Simulation summary

| Formula | Symmetry | System | Theory | Remark | Result | observed |
|---|---|---|---|---|---|---|
| Sn3HfO8 | Pmmm | at a pressure of 4.5 GPa | PBEsol | - | cell parameter a 3.526 Å; lattice constant b 5.038 Å; lattice parameter c 7.197 Å; mass density 8.604 g/cc; avg. NN distance rNN 2.170 Å; minimum first-shell distance around O 2.169 Å | - |
| VSeTe | - | 2D sheet, +2% uniaxial strain along the shortest lattice vector | PBE | - | cell parameter a 3.539 Å; lattice constant b 5.962 Å; avg. NN distance rNN 2.577 Å; out-of-plane distance between the outermost atoms 3.519 Å; minimum first-shell distance around V 2.499 Å; longest V bond length in the first coordination shell 2.714 Å | - |
| Pb2Sn4Se3Te3 | P2/m | - | PBEsol | - | cell parameter a 7.533 Å; lattice constant b 4.365 Å; lattice parameter c 10.72 Å; mass density 7.111 g/cc; avg. NN distance rNN 3.040 Å; conventional unit-cell parameter β 90.12 deg | - |
| InSc5N6 | C2/m | (001) biaxial strain, ε = -0.8% | PBE | - | cell parameter a 16.55 Å; lattice constant b 3.198 Å; lattice parameter c 5.592 Å; mass density 5.027 g/cc; avg. NN distance rNN 2.234 Å; minimum first-shell distance around N 2.213 Å | - |
| rutile NiF2 | P42/mnm | (001) biaxial strain, ε = +0.8% | PBEsol | - | cell parameter a 4.671 Å; lattice parameter c 3.017 Å; mass density 4.878 g/cc; avg. NN distance rNN 1.996 Å; minimum first-shell distance around F 1.996 Å; longest F bond length in the first coordination shell 1.996 Å | unstrained NiF2 (P42/mnm): density 4.7 g/cm³ (298 K); unstrained NiF2 (rutile, P42/mnm): a = 4.65, c = 3.083 Å |
| Ti2SrBaO6 | Amm2 | uniaxial [010] strain of +1.5% | PBE | - | cell parameter a 3.950 Å; lattice constant b 8.038 Å; lattice parameter c 8.158 Å; mass density 5.343 g/cc; avg. NN distance rNN 2.085 Å; minimum first-shell distance around Ba 2.792 Å | - |
| high-temperature clinoenstatite (MgSiO3) | C2/c | -0.5% biaxial strain in the (010) plane | PBE | - | cell parameter a 9.465 Å; lattice constant b 8.974 Å; lattice parameter c 5.031 Å; mass density 3.203 g/cc; avg. NN distance rNN 1.711 Å; minimum first-shell distance around O 1.603 Å | unstrained MgSiO3 (phase not stated): density 3.192 g/cm³ (298 K) |
| BiPb2PS6 | C2/m | - | PBE | - | cell parameter a 11.48 Å; lattice constant b 6.842 Å; lattice parameter c 7.072 Å; mass density 5.936 g/cc; avg. NN distance rNN 2.472 Å; conventional unit-cell parameter β 121.5 deg | - |
| elpasolite LaLiCs2Cl6 | - | - | PBE | - | cell parameter a 10.85 Å; mass density 3.249 g/cc; avg. NN distance rNN 2.894 Å; minimum first-shell distance around La 2.782 Å; longest La bond length in the first coordination shell 2.782 Å | a = 10.724 Å (elpasolite (cubic K2NaAlF6 type), powder X-ray diffraction); LaLiCs2Cl6 (elpasolite, Fm-3m): density 3.3 g/cm³ (single crystal, Ce-doped) |
| Al5Nb3 | Pmmm | (001) biaxial strain, ε = -0.75% | PBEsol | - | cell parameter a 3.807 Å; lattice constant b 3.992 Å; lattice parameter c 8.368 Å; mass density 5.401 g/cc; avg. NN distance rNN 2.738 Å; minimum first-shell distance around Al 2.696 Å | - |
| K2Sn2PSb | P3m1 | - | PBE | - | cell parameter a 4.259 Å; lattice parameter c 13.02 Å; mass density 3.802 g/cc; avg. NN distance rNN 3.013 Å | - |
| tetragonal MnCaO3 | - | - | PBEsol | - | cell parameter a 5.180 Å; lattice parameter c 7.541 Å; mass density 4.694 g/cc; avg. NN distance rNN 1.975 Å | - |
| ScFeBC | P4mm | - | PBEsol | - | cell parameter a 3.349 Å; lattice parameter c 7.530 Å; mass density 4.861 g/cc; avg. NN distance rNN 1.833 Å | - |
| Y2ScNbO7 | Cm | +2.4% biaxial strain in the (010) plane | PBE | - | cell parameter a 6.993 Å; lattice constant b 9.291 Å; lattice parameter c 5.630 Å; mass density 3.950 g/cc; avg. NN distance rNN 1.985 Å; minimum first-shell distance around O 1.834 Å | - |
| GeSi9 | Cm | uniaxial [010] strain of -1% | PBEsol | - | cell parameter a 12.80 Å; lattice constant b 3.825 Å; lattice parameter c 9.460 Å; mass density 2.677 g/cc; avg. NN distance rNN 2.352 Å; minimum first-shell distance around Ge 2.379 Å | - |
| CrGaP | P-62m | uniaxial [1-100] strain of +0.8% | PBEsol | - | cell parameter a 6.378 Å; lattice parameter c 3.286 Å; mass density 6.622 g/cc; avg. NN distance rNN 2.398 Å; minimum first-shell distance around Cr 2.348 Å; longest Cr bond length in the first coordination shell 2.371 Å | - |
| AlPdLi2 | F-43m | - | PBE | - | cell parameter a 6.101 Å; mass density 4.308 g/cc; avg. NN distance rNN 2.642 Å | a = 6.033 Å (diffraction) |
| MnFeNi2 | Pmmm | -1% biaxial strain in the (100) plane | PBE | - | cell parameter a 2.647 Å; lattice constant b 3.397 Å; lattice parameter c 5.204 Å; mass density 8.099 g/cc; avg. NN distance rNN 2.510 Å; minimum first-shell distance around Mn 2.528 Å | - |
| CuSrSb | P63/mmc | uniaxial [0001] strain of +1% | r2SCAN | - | cell parameter a 4.506 Å; lattice parameter c 8.986 Å; mass density 5.736 g/cc; avg. NN distance rNN 2.880 Å; minimum first-shell distance around Sb 2.602 Å; longest Sb bond length in the first coordination shell 2.602 Å | unstrained CuSrSb (P63/mmc): a = 4.52, c = 8.81 Å (single crystal, single-crystal X-ray photographs) |
| MoWTe4 | Cm | (100) biaxial strain, ε = +2% | rev-vdW-DF2 | - | cell parameter a 14.06 Å; lattice constant b 3.627 Å; lattice parameter c 6.284 Å; mass density 8.281 g/cc; avg. NN distance rNN 2.753 Å; minimum first-shell distance around W 2.750 Å | - |
| orthorhombic perovskite TiBaO3 | - | (001) biaxial strain, ε = -0.8% | PBEsol | - | cell parameter a 3.929 Å; lattice constant b 5.638 Å; lattice parameter c 5.731 Å; mass density 6.099 g/cc; avg. NN distance rNN 2.070 Å; minimum first-shell distance around Ti 1.867 Å | TiBaO3 (Amm2): a = 3.986, b = 5.674, c = 5.69 Å (diffraction, on the paper's own axes); unstrained TiBaO3 (perovskite type): density 6.039 g/cm³ (X-ray cell volume) |
| GaInSe2 | P4/mmm | - | PBEsol | - | cell parameter a 3.973 Å; lattice parameter c 5.663 Å; mass density 6.363 g/cc; avg. NN distance rNN 2.809 Å; minimum first-shell distance around Se 2.809 Å; longest Se bond length in the first coordination shell 2.831 Å | - |
| SnGe2O6 | C2/c | (001) biaxial strain, ε = +1% | PBEsol | - | cell parameter a 10.15 Å; lattice constant b 9.128 Å; lattice parameter c 5.599 Å; mass density 4.898 g/cc; avg. NN distance rNN 1.783 Å; minimum first-shell distance around Sn 1.996 Å | - |
| 4H-RuBaO3 | - | - | PBEsol | - | cell parameter a 5.703 Å; lattice parameter c 9.455 Å; mass density 7.143 g/cc; avg. NN distance rNN 2.159 Å | a = 5.73, c = 9.5 Å (4H, ceramic) |
| GaAlAsP | Pmm2 | - | r2SCAN | - | cell parameter a 3.935 Å; lattice constant b 3.936 Å; lattice parameter c 11.13 Å; mass density 3.901 g/cc; avg. NN distance rNN 2.403 Å; minimum first-shell distance around As 2.438 Å | - |
| SbGaSe2Te | Cm | - | rev-vdW-DF2 | - | cell parameter a 19.08 Å; lattice constant b 3.976 Å; lattice parameter c 6.981 Å; mass density 6.027 g/cc; avg. NN distance rNN 2.743 Å; conventional unit-cell parameter β 96.78 deg | - |
| Al8Ni4Co3Rh | P4/mmm | uniaxial [001] strain of +1.2% | LDA | - | cell parameter a 2.817 Å; lattice parameter c 23.04 Å; mass density 6.634 g/cc; avg. NN distance rNN 2.448 Å; minimum first-shell distance around Ni 2.455 Å; longest Ni bond length in the first coordination shell 2.829 Å | - |
| L10 CuNi | - | (001) biaxial strain, ε = -1.6% | PBEsol | - | cell parameter a 2.427 Å; lattice parameter c 3.623 Å; mass density 9.510 g/cc; avg. NN distance rNN 2.427 Å; minimum first-shell distance around Ni 2.427 Å; longest Ni bond length in the first coordination shell 2.495 Å | - |
| Zr4GeSb7 | Pm | (001) biaxial strain, ε = -0.8% | r2SCAN | - | cell parameter a 7.274 Å; lattice constant b 3.954 Å; lattice parameter c 9.707 Å; mass density 7.671 g/cc; avg. NN distance rNN 2.933 Å; minimum first-shell distance around Ge 2.784 Å | - |
| Nb2TaSrO6 | Amm2 | - | LDA | - | cell parameter a 2.896 Å; lattice constant b 11.64 Å; lattice parameter c 7.294 Å; mass density 7.435 g/cc; avg. NN distance rNN 2.029 Å; minimum first-shell distance around Nb 1.916 Å | - |
| MgHf2O5 | Cmcm | +1.5% uniaxial strain along [001] | PBEsol | - | cell parameter a 3.925 Å; lattice constant b 10.22 Å; lattice parameter c 10.51 Å; mass density 7.265 g/cc; avg. NN distance rNN 2.009 Å; minimum first-shell distance around Mg 2.006 Å | - |
| PdRuMn6N2 | P4/mmm | (001) biaxial strain, ε = +1.5% | PBE | doubtful | cell parameter a 3.937 Å; lattice parameter c 7.711 Å; mass density 7.854 g/cc; avg. NN distance rNN 2.103 Å; minimum first-shell distance around Mn 1.924 Å; longest Mn bond length in the first coordination shell 1.974 Å | - |